DFT results

hexagonal BaPdP (P-6m2) by DFT (r2SCAN) -> formation energy -1.07 eV/atom
Ba2CuO2F2 (I4/mmm) by r2SCAN+D3(BJ) -> formation energy -2.87 eV/atom
orthorhombic ordered Sc0.8In0.2N (Immm) by SevenNet-0 (machine-learned potential) -> formation energy -1.52 eV/atom
monoclinic ordered Mg0.4Zn0.6Se0.6S0.4 (Cm) by DFT (r2SCAN) -> formation energy -1.14 eV/atom
cubic Cs2Se (Fm-3m) by r2SCAN+D3(BJ) -> formation energy -1.30 eV/atom
rhombohedral Bi3InSe3Te3 (R3m) by r2SCAN+rVV10 -> formation energy -0.37 eV/atom
trigonal RbAgPbF6 (P312) by optB88-vdW (remark: doubtful: it relaxed to a cell whose proportions differ from the given one's by over 8%) -> formation energy -2.09 eV/atom
hexagonal CsZnP (P-6m2) by MS1 -> formation energy -0.40 eV/atom
cubic IrPtSi (F-43m) by DFT-PBEsol -> formation energy -0.69 eV/atom
monoclinic Na3AlGa2O6 (C2/m) by PBEsol+D3(BJ) (remark: doubtful: it includes the strain energy of another functional's geometry) -> formation energy -2.36 eV/atom
YTi2Al4 (I4/mmm) by TPSS -> formation energy -0.44 eV/atom
hexagonal AgZr3 (P-6m2) by MS-PBEl -> formation energy 0.05 eV/atom
MgZn7S2O6 (P3m1) by DFT-PBEsol -> formation energy -1.40 eV/atom
La2NiZn (R3m) by hybrid DFT (HSE06) (remark: doubtful: it relaxed to a cell whose proportions differ from the given one's by over 8%) -> formation energy -0.24 eV/atom
monoclinic GeAs by MS1 (remark: doubtful: it includes the strain energy of another functional's geometry) -> formation energy -0.04 eV/atom
Sr4BaS5 (I4/mmm) by PET-MAD-S 1.6 (machine-learned potential) -> formation energy -2.49 eV/atom
MoPt2 (Fd-3m) by PET-OMat-S (machine-learned potential) -> formation energy 0.16 eV/atom
tetragonal ordered Cs0.5Rb0.5Cl (P4/mmm) by DFT (LDA) -> formation energy -2.31 eV/atom
Cs2NaTaTe4 (I-42m) by PET-OMat-S (machine-learned potential) -> formation energy -0.77 eV/atom
InSe (C2/m) by HSE06+D3(BJ) -> formation energy -0.57 eV/atom; vs experiment: InSe (R3m): formation enthalpy = -118 kJ/mol, or -0.611 eV per atom (at 298 K)
tetragonal Sr4GeTe5 (I4/mmm) by optB88-vdW (remark: doubtful: it includes the strain energy of another functional's geometry) -> formation energy -1.46 eV/atom
TiNi4 (I4/m) by optPBE-vdW -> formation energy -0.31 eV/atom
tetragonal ZnAl2SnAs4 (I-42m) by PET-OMAD-S (machine-learned potential) -> formation energy -0.28 eV/atom
Mg3ZnS3Te (Pm) by DFT (LDA) (remark: doubtful: it includes the strain energy of another functional's geometry) -> formation energy -1.19 eV/atom
tetragonal NiCu2In (P4/mmm) by vdW-DF-C09 -> formation energy 0.03 eV/atom
tetragonal CuSc2AsS2 (I-4m2) by DFT-PBEsol -> formation energy -1.04 eV/atom
tetragonal ordered W0.5Mo0.5Si1.75Ge0.25 (I4mm) by DFT-PBEsol -> formation energy -0.47 eV/atom
orthorhombic ordered Mg0.2Hg0.4Zn0.4Te (Imm2) by hybrid DFT (HSE06) -> formation energy -0.56 eV/atom
hexagonal Hf4AlPC2 (P-6m2) by DFT-PBEsol -> formation energy -0.94 eV/atom
hexagonal KIF2 (P63/mmc) by r2SCAN+D3(BJ) (remark: doubtful: it includes the strain energy of another functional's geometry) -> formation energy -2.07 eV/atom
Ti2Ag (I4/mmm) by BEEF-vdW -> formation energy -0.03 eV/atom; vs experiment: formation enthalpy = -6.901 kJ/mol (powder, direct synthesis calorimetry)
tetragonal Ca4AsSe2Cl (I4/mmm) by r2SCAN+D3(BJ) -> formation energy -2.17 eV/atom